Calculated properties

Calculations on silver vanadium oxide (AgVO3) (R3c) with r²SCAN+rVV10 yield a ΔE_f of -1.81 eV atom⁻¹. With r2SCAN, we obtain for Ca1 Ga2 Ge2 O8 (P2_1/c) a largest principal effective mass of holes of 18.37 m_e, an energy separation to the next band at the valence band maximum of 0.08 eV, a smallest splitting between the lowest and next conduction bands near the conduction band minimum of 1.77 eV, a smallest energy separation to the next band among states near the valence band maximum of 0.00 eV, an energy separation between the CBM and the opposite-spin conduction band edge of 0.00 eV and a magnitude of the exchange splitting of the valence band edge of 0.00 eV. Calculations on F1 K1 Nb1 O2 (P4/mmm) with r²SCAN+rVV10 yield a ΔE_f of -2.81 eV atom⁻¹. With r²SCAN+rVV10, we obtain for lithium hafnium chloride (Li2HfCl6) (C2/m) an average volume per atom of 22.3 Å³ per atom. With r²SCAN+rVV10, we obtain for Ba4 Br1 I1 N2 (R-3m) a crystal density of 5.42 g/cc, a decomposition energy (negative if stable) of 0 meV atom⁻¹ and a cohesive energy of 4.08 eV atom⁻¹. With HSE06, we obtain for strontium palladium chloride (SrPdCl6) (R-3m) a calculated VBM–CBM gap of 1.75 eV. Calculations on intermetallic Ba4Cd (I4/mmm) with r2SCAN yield an average volume per atom of 55.1 Å³ per atom. Calculations on KTlTe3 (C2/c) with r²SCAN+rVV10 yield a magnetic moment of 0.00 μB/atom. Calculations on RbSnF3 (R3c) with rev-vdW-DF2 yield a crystal density of 4.14 g/cc and a decomposition energy (negative if stable) of 27 meV atom⁻¹. With an optimally tuned hybrid (PBE-based, with a spin-orbit correction), we obtain for Ca7Hg5O6Br12 (Pm) a calculated lowest direct band gap minus fundamental band gap from the optimally tuned hybrid of 0.00 eV. Calculations on C1 N2 Na5 (P-3m1) with r2SCAN yield a magnetic moment of 0.00 μB/atom. With HSE06+D3, we obtain for zabuyelite (Li2CO3) a magnetic moment of 0.00 μB/atom. With r2SCAN, we obtain for NaLi4 (I4/m) a magnetic moment of 0.00 μB/atom. With r2SCAN, we obtain for C1 Fe6 N2 (C2/m) a magnetic moment of 0.58 μB/atom. Calculations on intermetallic CaZnSn (P6_3mc) with r2SCAN yield a phonon-limited resistivity along the most conductive direction at 300 K of 31.98 μΩ·cm, a ratio of the resistivity along the least conductive direction to that along the most conductive of 1.92, a Ziman resistivity ρ_e-ph at T = 77 K (r²SCAN) of 6.79 μΩ·cm, a phonon-limited temperature coefficient of resistivity α (r2SCAN, 300 K) of 0.354 % per K, a τ_Drude (300 K, r2SCAN) of 47.4 fs and an unscreened plasma frequency ω_p from the r²SCAN functional of 1.65 eV. Calculations on rhombohedral perovskite LaAlO3 (temperature: 300, grain: 20) with Boltzmann equation in r²SCAN yield an orientation-averaged phonon thermal conductivity at 300 K from r²SCAN Boltzmann transport calculations of 10.20 W m-1 K-1, a lattice thermal conductivity along the least conductive direction at 300 K (BTE, r2SCAN) of 9.55 W m-1 K-1, a max-to-min anisotropy ratio of the phonon thermal conductivity at 300 K from r²SCAN BTE calculations of 1.20, an average frequency-normalised phonon linewidth at 300 K (Boltzmann transport, r2SCAN) of 2.1 %, a coherence fraction κ_C/(κ_P + κ_C) at 300 K from r2SCAN BTE calculations of 7 % and a lattice thermal conductivity κ_L at 300 K with 20 nm grains (r2SCAN) of 6.9 W m-1 K-1. When it is measured, the thermal conductivity is 11.5 W/(m K) (295 K, dc heated bar).